Compound; Symmetry; Case; Theory; Volume per atom [Å3/atom]; experimental value
TiSiO4; I-4m2; +2.4% uniaxial strain along [110]; PBEsol; 10; -
pyrite-type copper disulfide; -; -; PBE; 16; volume = 16.17 Å³/atom (diffraction)
MgCd2Te3; P3m1, no. 156; -; LDA; 32; -
cubic BaF2; Fm-3m; -; PBEsol; 20; volume = 19.86 Å³/atom (diffraction)
chalcopyrite lithium gallium telluride; -; -; PET-OMAD-S (machine-learned potential); 29; -
AlB2; P6/mmm; -; r2SCAN; 8; -
B3N2As; I-4m2, no. 119; ε_biax = -1.6% in the (001) plane; PBEsol; 8; -
antifluorite potassium sulfide; -; -; PBE; 35; volume = 33.65 Å³/atom (diffraction)